Simulation summary

| Compound | Symmetry | Theory | Result | measured |
|---|---|---|---|---|
| Ba3NiOs2O9 | P-3m1 | r2SCAN+U | mean Bader charge on barium atoms 1.60 e; mean Bader charge on nickel atoms 1.41 e; mean Bader charge on osmium atoms 2.27 e; mean Bader charge on oxygen atoms -1.19 e | - |
| CaAg₂In | Fm-3m | DFT (r2SCAN) | Re(ε) at 633 nm -18; imaginary part of the dielectric constant at a wavelength of 633 nm 13 | - |
| LiBaPuO₅ | C2/c | hybrid DFT (HSE06) | calculated energy gap 3.12 eV | - |
| YCo4Sn4Ge2 | I-42m | DFT (r2SCAN) | mean atomic volume 17.4 Å³ per atom | - |
| TiTaNiAu | P4mm | DFT (r2SCAN) | R(450 nm) 58 %; R(550 nm) 59 %; R(633 nm) 57 %; R(650 nm) 58 % | - |
| SrLaAgSe₃ | P2₁/m | r2SCAN+rVV10 | density of states effective mass for electrons 1.1 m_e; Nc at 300 K 3.1e+19 per cm³; energy separation to the next conduction band 0.17 eV; valence-band hole effective mass 0.70 m_e; density-of-states mass md* for holes 1.1 m_e; hole effective density of states (Nv) at 300 K 2.7e+19 per cm³ | - |
| Ba2ScPd4Sb3 | P-4m2 | DFT (r2SCAN) | ρλ along the worst axis 45.9 ×10⁻¹⁶ Ω m² | - |
| CaF2 | Pnma | GW (G0W0@r2SCAN) | calculated smallest direct gap 12.19 eV; quasiparticle weight at the valence band maximum 0.81; renormalisation factor Z at the conduction-band minimum 0.89 | CaF2 (Fm-3m): smallest direct gap = 12.1 eV (far-UV reflectance) |
| Ti₂Bi | Cmcm | DFT (r2SCAN) | mean Bader charge on titanium atoms 0.69 e; mean Bader charge on bismuth atoms -1.39 e | - |
| Ti₆IrGa | Pm-3 | DFT (r2SCAN) | mean atomic volume 16.0 Å³ per atom | - |
| barium pyroborate | P2₁/c | DFT (r2SCAN) | mean Ba Bader volume 26.0 Å³; mean B Bader volume 1.8 Å³; mean O Bader volume 17.8 Å³ | - |
| Rb₂SnBr₃Cl | Immm | r2SCAN+rVV10 | density of states effective mass for electrons 1.1 m_e; Nc at 300 K 2.7e+19 per cm³; energy separation to the next conduction band 0.21 eV; valence-band hole effective mass 0.17 m_e; density-of-states mass md* for holes 0.67 m_e; hole effective density of states (Nv) at 300 K 1.4e+19 per cm³ | - |
| Na₂PaSnTe₄ | P2/m | r2SCAN+rVV10 | saturation magnetisation μ_0M_s 0.045 T | - |
| Ba2CeBe2As4 | C2/m | r2SCAN+rVV10 shifted to the HSE06 gap | n(0) 3.40; high-frequency dielectric constant ε∞ 11.6; refractive index at 589 nm 3.47; long-wavelength birefringence 0.287; birefringence at 589 nm 0.562; direct absorption edge (α = 1 μm⁻¹) 1.35 eV | - |
| Sc₅Ir₄Pt | P4/mmm | DFT (r2SCAN) | R(450 nm) 30 %; R(550 nm) 53 %; R(633 nm) 65 %; R(650 nm) 67 % | - |
| MnRh₃Al₄ | Pmmm | DFT (r2SCAN) | formation energy per atom -0.92 eV atom⁻¹ | - |
| Ti₂Cu₃ | P4/nmm | DFT (r2SCAN) | shortest Cu–Cu distance 2.53 angstrom; nearest-neighbour Ti–Cu distance 2.60 angstrom | - |
| PtZn₅ | C2/m | DFT (r2SCAN) | ρλ along the worst axis 11.5 ×10⁻¹⁶ Ω m² | - |
| Ca₂CoNb₂O₈ | C2/c | r2SCAN+U | calculated energy gap 3.13 eV | - |
| Mg₄NiPd | P4/mmm | DFT (r2SCAN) | mean atomic volume 17.1 Å³ per atom | - |
| MgMnF4 | C2/c | r2SCAN+U | Néel point 4.3 K; magnetic ordering temperature in the mean-field approximation 9.2 K; Curie–Weiss temperature 6.0 K; magnon energy bandwidth 1.8 meV; fastest spin-wave speed 0.15 km s⁻¹; smallest spin wave velocity 0.05 km s⁻¹ | - |
| Ho₂Ni₃Si₅ | Ibam | DFT (r2SCAN) | electronic DOS at the Fermi energy 0.24 per eV per atom | - |
| Ba₂CaInTe₅ | Cmc2₁ | r2SCAN+rVV10 | ρλ along the worst axis 94.8 ×10⁻¹⁶ Ω m² | - |
| Cu₆Zn₂Si | C2/m | DFT (r2SCAN) | electronic DOS at the Fermi energy 0.25 per eV per atom | - |
| Tl₃AcSb₂Te₆ | C2/m | r2SCAN+rVV10 | number of 6s electrons per thallium atom in filled states 1.9; centre of gravity of the occupied Tl 6s states with respect to the top of the valence band -4.82 eV; number of 6p electrons per thallium atom in filled states 1.1; number of 6d electrons per actinium atom in filled states 1.9; number of 5f electrons per actinium atom in filled states 0.4; centre of gravity of the occupied Ac 5f states with respect to the top of the valence band -3.46 eV | - |
| C₁₂H₁₇NO₄ | C2/c | r2SCAN+rVV10 | mean atomic volume 8.6 Å³ per atom | - |
| TaRh₂ | Pnma | DFT (r2SCAN) | imaginary part of the interband dielectric function at 3 eV 24; imaginary part of the interband dielectric function at 5 eV 16 | - |
| La2NI2F | Ibam | r2SCAN+rVV10 | density-of-states mass md* for holes 1.7 m_e; hole effective density of states (Nv) at 300 K 5.5e+19 per cm³; splitting of the top two valence bands 0.00 eV | - |
| La2FeGa6 | Fm-3m | DFT (r2SCAN) | free-carrier plasma energy without interband screening 4.22 eV; lowest plasmon energy ħω_pl 13.74 eV; αs (opaque sample) 40 %; VLT (10 nm film) 20 %; average interband ε₂ between 800 and 2500 nm 35 | - |
| DyScSb | P4/nmm | r2SCAN+rVV10 | number of 5d electrons per dysprosium atom in filled states 2.3; occupied Dy 5d band centre relative to EF -1.97 eV; number of 3d electrons per scandium atom in filled states 1.9; occupied Sc 3d band centre relative to EF -1.28 eV; number of 5s electrons per antimony atom in filled states 1.5; occupied Sb 5s band centre relative to EF -9.97 eV | - |
| Sc3Ni2In | P4/mmm | DFT (r2SCAN) | formation energy per atom -0.49 eV atom⁻¹ | - |
| Ba₃Sr₂Mg₃ | Immm | DFT (r2SCAN) | saturation magnetisation μ_0M_s 0.005 T; Fermi-level spin polarization 13 % | - |